YPd2Be5 (P-6m2)
functional: DFT (PBEsol)
enthalpy of formation: -0.35 eV atom⁻¹

Cs4RbAu2Cl3 (P4/mmm)
functional: hybrid DFT (HSE06)
calculated minimum direct energy gap: 2.67 eV

ScRuSi (P-62m)
functional: DFT (r2SCAN)
calculated E_gap: 0.00 eV
expt.: ScRuSi (Pnma): band gap 0 eV (a metal, no gap)

Ga2K2Sb2O7 (P-3), gap: G0W0
functional: the Bethe-Salpeter equation (on r²SCAN's bands, from G0W0's gap)
calculated first bright exciton energy (based on the G0W0 gap): 4.71 eV